* GaSnO2 (C2/m, no. 12): r2SCAN+rVV10 cell volume per atom 14.6 Å^3/atom
* scheelite-type calcium selenate: DD-r2SCANH with spin-orbit coupling calculated electronic band gap 7.70 eV
* (NO2)Zr6(SO4)5F15 (P1, no. 1), nonmagnetic calculation: r²SCAN E_f -2.56 eV atom⁻¹
* Ba2LaTaO6 (P21/c, no. 14): the RPA on formation and cohesion (on r2SCAN's orbitals) formation energy in the random phase approximation -3.35 eV atom⁻¹
* L12-ordered CoPt3: r²SCAN magnetic moment per atom 0.77 μB/atom; vs observed: saturation moment per atom = 0.7 μB
* NiCr3O6 (R-3, no. 148): r2SCAN+U cell volume per atom 9.6 Å^3/atom
* La2MoO6 (P-1, no. 2): r²SCAN K0 106 GPa
* CuAlSn2 (C2, no. 5): r²SCAN cell volume per atom 24.4 Å^3/atom
* FeMoF6 (C2/m, no. 12), (100) facet: r2SCAN+U surface energy 0.44 J/m^2
* ZrV2O6 (Pbcn, no. 60): r2SCAN+U E_f -2.91 eV atom⁻¹
* La3CuO5 (P21/m, no. 11): r²SCAN calculated lowest direct bandgap 3.07 eV
* BaIn2Bi2 (R-3m, no. 166): r2SCAN+rVV10 shear modulus μ 19 GPa, modulus of elasticity 48 GPa